Computed values

When BaSrHfZrO6 (space group P4/nmm, No. 129) (+1.5% shear strain between [001] and [110]) is calculated with GGA-PBEsol, the conduction-band effective mass is 0.47 m₀.

When GaB3N3As (space group Pmm2, No. 25) (at 2 GPa) is calculated with rev-vdW-DF2, the volume is 12 Å3/atom.

When the magnesium cadmium zinc oxide Mg2CdZnO4 (space group P3m1, No. 156) (P3m1 order with 30% unlike pairs) is calculated with SevenNet-0 (machine-learned potential), the ΔH_f is -1.9 eV atom⁻¹.

We ran revPBE+D3(BJ) on the magnesium tin nitride MgSnN2 (space group R3m, No. 160) and found that its volume is 14 Å3/atom.

We ran r2SCANh on the barium zirconium titanium oxide Ba2ZrTiO6 (space group P4/mmm, No. 123) and found that its computed minimum direct energy gap is 3.169 eV.

We ran GGA-PBEsol on a two-dimensional (2D) nanosheet of BiSb3Se2Te4 (+1.6% uniaxial strain in its plane, at right angles to a shortest lattice vector) and found that its ionization energy is 5.0 eV.

When h-BN (+1.5% biaxial strain in the (0001) plane) is calculated with HSE06@PBE, the computed minimum direct energy gap is 4.717 eV. In the lab, BN (hexagonal (layered), P63/mmc) shows a smallest direct gap of 6.42 eV (film, 300 K, photocurrent excitation spectroscopy).

When YScSi2O7 (space group C2) (+2% uniaxial strain along [100]) is calculated with r²SCAN, the mean clamped-ion dielectric constant is 3.233 and the isotropically averaged refractive index n(λ → ∞) is 1.798.

When Ge3SeTe2 (space group C2/m, No. 12) is calculated with HSEsol, the computed minimum direct energy gap is 0.508 eV.

We ran DFT-LDA on B1 NbC (+2.25% biaxial strain in the (001) plane) and found that its density of electronic states g(E) within roughly 0.2 eV on either side of the Fermi level is 0.383 states/eV per atom, its ⟨v_F⟩ is 7.786 10⁵ m/s, its E(ε) − E(0) is 26.19 meV atom⁻¹ and its mean in-plane stress σ_∥ (positive = tensile) is 16.14 GPa.

When Ba2LaSbO6 (space group R-3) (-1% biaxial strain in the (0001) plane) is calculated with GGA-PBE, the lattice strain perpendicular to the (0001) planes is 1.070 %.

We ran GGA-PBE on a two-dimensional (2D) nanosheet of hafnium platinum sulfide HfPtS4 and found that its computed minimum direct energy gap is 1.152 eV.